CaPtAsN (P4/nmm)
functional: r²SCAN
formation energy from the elements: -0.65 eV/atom

boron nitride (F-43m), -1% uniaxial strain along [001]
functional: LDA
average ε∞: 4.524
direction-averaged n(0): 2.127
birefringence (ne − no): -0.013
experiment: unstrained BN (cubic, F-43m): refractive index = 2.12; unstrained BN (hexagonal layered (hBN), P63/mmc): size of the birefringence = 0.9 (single crystal, at 250 nm, optically negative, imaging spectroscopic ellipsometry); unstrained BN (zincblende, F-43m): electronic permittivity = 4.5

Fe7Al2 (P-3m1), at 9 GPa
functional: rev-vdW-DF2
density of states within about 0.2 eV of the Fermi energy: 0.894 states/eV per atom
spin polarisation near the Fermi level: -17.70 %
maximum site-projected spin moment: 2.248 μ_B

CuGe2As3 (Cc)
functional: r²SCAN
formation energy from the elements: -0.07 eV/atom

full-Heusler TaFe2Al
functional: PET-MAD-S 1.6+D3(BJ) (machine-learned potential)
average volume per atom: 12.5 Å³ per atom

ordered Cs2S0.5Se0.5 (P4/mmm)
functional: PBEsol
static dielectric constant: 7.0

SnTaNbO6 (Cm), -1% biaxial strain in the (001) plane
functional: LDA
energy relative to the unstrained structure: 1.912 meV atom⁻¹
average in-plane stress (tensile positive): -2.213 GPa

Mg6IrRh2Cu3 (C2/m)
functional: PBEsol
average volume per atom: 14.7 Å³ per atom